compound	symmetry	case	functional	remark	highest optical phonon frequency at Γ [cm^-1]	experiment
rhombohedral CaGeIn₂O₆	R-3	-	MACE-MPA-0 (machine-learned potential)	without LO-TO splitting	560	-
Au3Zn	Immm	-	MACE-MPA-0 (machine-learned potential)	without LO-TO splitting	136	-
tetragonal F₅OZr₂	I4/mmm	-	SevenNet-l3i5 (machine-learned potential)	without LO-TO splitting	690	-
cubic Ba₂NiPtZn₆	Fm-3m	-	SevenNet-l3i5 (machine-learned potential)	without LO-TO splitting	307	-
orthorhombic C₂H₃P	Cmc2₁	at 3 GPa	rVV10	without LO-TO splitting	2952	-
Pb4Mg2Se5Te	P-3m1	-	GGA-PBEsol	without LO-TO splitting	259	-
tetragonal BiNaO₆Ti₂	P4mm	-	MACE-MPA-0 (machine-learned potential)	doubtful: it relaxed to a cell whose proportions differ from the given one's by over 8%; without LO-TO splitting	785	-
orthorhombic Fe₇Mn	Pmmm	-	PET-OMat-S (machine-learned potential)	without LO-TO splitting	315	-
orthorhombic AlGaIn₂Sb₄	Amm2	biaxial ε∥ = +1%, (001) plane	r²SCAN	without LO-TO splitting	300	-
monoclinic C₁₂H₉NOS₂	P2₁/c	at 1 GPa	r2SCAN+D3(BJ)	without LO-TO splitting	3286	-
trigonal Al₆Cu₂NiPt	P3m1	-	EAM (force field)	without LO-TO splitting	323	-
hexagonal Co₆Ge₄Hf	P-6m2	-	PET-OMat-S (machine-learned potential)	without LO-TO splitting	326	-
rhombohedral O₂TlYb	R-3m	-	GGA-PBEsol	without LO-TO splitting	485	-
CO2-III	Cmce	at 6 GPa	rev-vdW-DF2	without LO-TO splitting	2374	CO2 (alpha-CO2 (cubic), Pa-3): highest zone-centre phonon = 2344 cm⁻¹ (film, 65 K, infrared transmission spectroscopy)
tetragonal CrFe₂Ru	I-4m2	-	PET-OMat-S (machine-learned potential)	without LO-TO splitting	237	-
rhombohedral Co₂CuIn₂	R3m	-	MACE-MPA-0 (machine-learned potential)	without LO-TO splitting	207	-
tetragonal GdOSn	P4/nmm	-	MACE-MPA-0 (machine-learned potential)	without LO-TO splitting	445	-
Ni2Pd8Ga	C2/m	-	PET-OMat-S (machine-learned potential)	without LO-TO splitting	210	-
Ba2SrScTi2O9	P-3m1	-	DFT-LDA	without LO-TO splitting	744	-
cubic BiCa₂O₆Ta	Fm-3m	-	MACE-MPA-0 (machine-learned potential)	without LO-TO splitting	820	-
monoclinic CoNi₄Pt	C2/m	-	MACE-MPA-0 (machine-learned potential)	without LO-TO splitting	244	-
Zn2AlNS2	Cmc21	-	SevenNet-0+D3(BJ) (machine-learned potential)	without LO-TO splitting	688	-
trigonal AsIn₆N₅	P31m	-	GGA-PBEsol	without LO-TO splitting	554	-
monoclinic As₄Hf₂Pd₄Ti	Pm	-	PET-OMAD-S (machine-learned potential)	without LO-TO splitting	281	-
tetragonal Fe₂MnPt₉	P4/mmm	-	MACE-MPA-0 (machine-learned potential)	not the ground state; without LO-TO splitting	200	-
ZnMoO4	I41/a	-	GGA-PBEsol	without LO-TO splitting	850	ZnMoO4 (P2/c): highest zone-centre phonon = 878 cm⁻¹ (powder, FT-Raman)
rhombohedral I₂SSr₂	R-3m	-	BEEF-vdW	without LO-TO splitting	209	-
triclinic C₉H₅F₃MoO₃	P1	at 2 GPa	rVV10	without LO-TO splitting	3219	C9H5F3MoO3 (P1) at ambient pressure: highest zone-centre phonon = 3126 cm⁻¹ (ATR infrared spectroscopy)
trigonal BrCuINa	P3m1	with the lattice vectors of AgCuBrI	r²SCAN	without LO-TO splitting	216	-
orthorhombic CoRh₅	Cmmm	-	SevenNet-0 (machine-learned potential)	without LO-TO splitting	206	-
monoclinic CIn₆N₂	C2/m	-	MACE-MPA-0 (machine-learned potential)	without LO-TO splitting	370	-
cubic CuHfInIr	F-43m	-	GGA-PBEsol	without LO-TO splitting	165	-